- CoNiGeSi (Pm), -1% biaxial strain in the (001) plane: MACE-MPA-0 (machine-learned potential) mean atomic volume 12.5 Å³/atom
- C$_6$H$_6$BFO$_2$ (P2$_1$/c), +1% (010) biaxial strain: HSE06+D3 mean atomic volume 9.8 Å³/atom; vs experiment: unstrained C6H6BFO2 (P21/c): volume 9.74 Å³/atom (100 K, diffraction)
- Mg7Zn (P-6m2), -0.5% uniaxial strain along [1-100]: BEEF-vdW mean atomic volume 21.7 Å³/atom
- In$_4$Al$_3$N$_2$P$_5$ (R3m): r2SCAN mean atomic volume 20.3 Å³/atom
- Be$_2$Mg$_3$Se$_2$Te$_3$ (R3m), +1% (0001) biaxial strain: HSE06 mean atomic volume 26.6 Å³/atom
- LiMn2Rh3 (P4/mmm): PET-OMat-S (machine-learned potential) mean atomic volume 13.2 Å³/atom
- Fe3Ir13 (Amm2): r2SCAN mean atomic volume 13.9 Å³/atom
- Ba-Ca-Sn compound BaCa$_2$Sn (Cmcm): r2SCAN+D3(BJ)-ATM+SOC mean atomic volume 39.1 Å³/atom
- ZnCd$_4$S$_4$Se (P1): PET-OMAD-S (machine-learned potential) mean atomic volume 24.1 Å³/atom
- Ba$_2$Au$_6$SiGe (P4mm), at p = 4 GPa: PBEsol mean atomic volume 21.3 Å³/atom
- BaSr$_5$O$_6$ (barium strontium oxide) (C2/m): rigid-ion Morse (force field) mean atomic volume 17.6 Å³/atom
- Ti-Cu-Ni compound Ti$_4$CuNi (P4/mmm), at p = 2 GPa: MACE-MPA-0 (machine-learned potential) mean atomic volume 14.9 Å³/atom